crystal  space group  experimental value  functional  bulk modulus B$_0$ [GPa]
copper niobium oxide (CuNb$_2$O$_6$)  Pbcn  -  r²SCAN+U  142
NbCoAs  Pnma  -  DFT-PBEsol  230
sodium manganese chloride (NaMnCl$_4$)  C2/c  -  r²SCAN+rVV10  17
LaMgCu2  P63/mmc  -  DFT-r2SCAN  58
BaZr2F10  C2/c  -  DFT-r2SCAN  39
strontium lanthanum oxide (Sr$_2$La$_2$O$_5$)  R$\bar{3}$m  -  DFT-r2SCAN  104
SrCuSn$_2$ intermetallic  Cmcm  -  DFT-r2SCAN  55
AgZn2InS4  I-4  -  DFT-r2SCAN  70
Cu$_2$Ga$_2$Te$_3$Se  C2  -  r²SCAN+rVV10  61
CeAl4  I4/mmm  -  DFT-r2SCAN  79
BaSiTeO6  P312  -  DFT-r2SCAN  117
Sc$_3$Sb$_2$Te  Immm  -  DFT-r2SCAN  69
Pb$_2$Cu$_4$CdZnSe$_8$  P$\bar{4}$2m  -  DFT-r2SCAN  58
Hg$_8$Tl intermetallic  I4/mmm  -  r²SCAN+rVV10  27
cubic CdTe  -  bulk modulus 42.4 GPa (zincblende)  r²SCAN+rVV10  42
Ga$_4$SnSb$_2$Se  I$\bar{4}$2m  -  r²SCAN+rVV10  53
trigonal SrGe$_2$  -  -  DFT-r2SCAN  52
B2 HfRh  -  -  DFT-r2SCAN  189
lanthanum zinc oxide (La$_2$ZnO$_4$)  Pnma  -  DFT-r2SCAN  94
LaPd$_2$Ga intermetallic  Pnma  -  DFT-PBEsol  107
scandium niobium boride (ScNbB$_3$)  Cmcm  -  DFT-r2SCAN  230
BaOs$_4$Sb$_{12}$ skutterudite  -  -  DFT-r2SCAN  107
NbMo2O8  P-3m1  -  DFT-r2SCAN  37
alpha-NaVO$_3$  -  -  r²SCAN+rVV10  37
LiTi2Al3  P4/mmm  -  DFT-r2SCAN  77
W$_5$Mo$_3$ intermetallic  P4/mmm  -  DFT-r2SCAN  303
hexagonal Li$_2$O$_2$  -  bulk modulus 94.77 GPa (powder, synchrotron XRD in a diamond anvil cell to 57 GPa)  r²SCAN+rVV10  84
cesium dysprosium cadmium selenide (CsDyCdSe$_3$)  Cmcm  -  r²SCAN+rVV10  28
YBiTe3  R-3m  -  r²SCAN+rVV10  28
yttrium antimonide (Y$_5$Sb$_3$)  P6$_3$/mcm  -  DFT-r2SCAN  70
TiTaSe4  P2/m  -  r²SCAN+rVV10  41
Li$_2$SiO$_3$  Cmc2$_1$  -  r²SCAN+rVV10  86